Calculated properties

CsKPdH2 (R3m); PET-OMat-S (machine-learned potential); bulk elastic modulus: 11 GPa
Rb2ZnF6 (Fm-3m), on the lattice of Rb2HgF6; DFT (PBEsol); lowest Γ-point phonon frequency excluding acoustic modes (imaginary reported as negative): 56.80 cm^-1
Ta4Nb7Mo (I4/mmm); BEEF-vdW; volume: 18 Å³ per atom
Ni2CuIn (Pmmm); SevenNet-0 (machine-learned potential); bulk elastic modulus: 151 GPa
Rb2SnH6 (P-3m1); RPA@r²SCAN; ΔE_f: 0.0 eV/atom
InGa2P3 (P3m1), ε_biax = +1.6% in the (0001) plane, all other strains zero; SG4; strain energy E_s: 5.977 meV atom⁻¹; half-trace of the in-plane stress tensor (compression negative): 2.796 GPa
MgTiGa2 (P4/mmm), +0.8% uniaxial strain along [001]; DFT (PBEsol); density of states N(E) averaged over approximately E_F ± 0.2 eV: 0.372 states/eV per atom; mean Fermi velocity ⟨v_F⟩: 5.298 10⁵ m/s; strain energy E_s: 0.501 meV atom⁻¹; axial stress under uniaxial loading (tensile positive): 1.206 GPa
SbAsP6 (R3); PET-OMAD-S (machine-learned potential); ΔE_f: 0.1 eV/atom
FeTaF6 (Fm-3m), -2% axial strain in the [001] direction; PBEsol+SOC; net magnetic moment μ: 0.4 μ_B/atom
TiNBr (R-3m), -3% axial strain in the [11-20] direction; r²SCAN+rVV10; volume: 16 Å³ per atom [observed: unstrained TiNBr (Pmmn): volume 18.26 Å³/atom (diffraction)]
Sc2S (P4/nmm), +0.75% biaxial strain parallel to (100); PET-OMat-S (machine-learned potential); volume: 21 Å³ per atom
W2GaC (P63/mmc); DFT (PBEsol); volume: 13 Å³ per atom
ordered KNa0.5Rb0.5AgBi (Pm); BLYP; hole effective mass (harmonic mean over directions): 1.491 m_0; enthalpy of mixing ΔH_mix from the Pm end members K3RbAg2Bi2 and Na3RbAg2Bi2: 2.470 meV atom⁻¹
NbP2 (C2/m), +1% biaxial strain parallel to (001); HSEsol; strain energy E_s: 3.722 meV atom⁻¹; half-trace of the in-plane stress tensor (compression negative): 3.873 GPa
Ti3Ge (I4/mmm); HSE06 hybrid DFT; density of states N(E) averaged over approximately E_F ± 0.2 eV: 0.644 states/eV per atom; mean Fermi velocity ⟨v_F⟩: 3.453 10⁵ m/s; Hill shear modulus: 75.33 GPa; VRH Young's modulus: 191.3 GPa; elastic constant C11: 194.7 GPa; elastic constant C12: 149.3 GPa
C (R-3m), +3.6% uniaxial strain along [0001], other dimensions held; DFT-LDA (remark: doubtful: the k-mesh, or the interpolation on it, may be too coarse; without LO-TO splitting); highest-frequency Γ mode without LO–TO splitting: 1612 cm^-1 [observed: unstrained C (diamond, Fd-3m): highest zone-centre phonon 1332 cm⁻¹ (single crystal, T2g, Raman)]
SnGe3Si (Imm2); DFT (PBEsol); lowest Γ-point phonon frequency excluding acoustic modes (imaginary reported as negative): 45.92 cm^-1
Al2Y (I4/mmm); SCAN+rVV10 (remark: doubtful); mean Fermi velocity ⟨v_F⟩: 5.420 10⁵ m/s
Sr2GeO4 (Fddd); r2SCAN meta-GGA; cell length a: 6.574 angstrom; unit cell dimension b: 10.46 angstrom; cell parameter along the c axis: 13.05 angstrom; mass per unit volume: 4.615 g/cm^3; mean nearest-neighbour distance: 1.970 angstrom
ScAgO2 (P63/mmc), -1% biaxial strain in the (0001) plane; DFT (PBEsol); lowest Γ-point phonon frequency excluding acoustic modes (imaginary reported as negative): 37.75 cm^-1; lattice thermal conductivity at 300 K, averaged over x, y and z: 22.68 W/m·K; κ_L perpendicular to c at 300 K: 18.82 W/m·K; lattice thermal conductivity κ_L along c at 300 K: 30.41 W/m·K; κ_l,avg (300 K, no isotope scattering): 22.77 W/m·K
Mg2RuGa3 (R-3m), -1% biaxial strain parallel to (0001); r²SCAN+D3(BJ)+SOC; volume: 16 Å³ per atom
RbAgH2Br4 (I222); MACE-MPA-0 (machine-learned potential); volume: 30 Å³ per atom
stannite Cu2MnSnS4 (I-42m); r²SCAN+rVV10; volume: 20 Å³ per atom
KNaLiAsS4 (I-4); DFT-LDA; longitudinal sound speed in the polycrystalline material: 4.346 km/s; isotropic aggregate V_S: 2.276 km/s; Debye temperature Θ_D from the average sound velocity: 270.4 K